NpAu2Si2 (I4/mmm): theory against experiment

Lattice constant a
- calculated, PBEsol: 4.156 Å
- measured: 4.248 Å (diffraction)

Lattice constant c
- calculated, PBEsol: 10.35 Å
- measured: 10.221 Å (diffraction)

Volume
- calculated, OFR2: 18.25 Å³/atom
- calculated, LDA: 17.51 Å³/atom
- calculated, MACE-MPA-0 (machine-learned potential): 18.68 Å³/atom
- calculated, PBEsol: 17.87 Å³/atom
- calculated, r2SCAN: 18.81 Å³/atom
- measured: 18.44 Å³/atom (diffraction)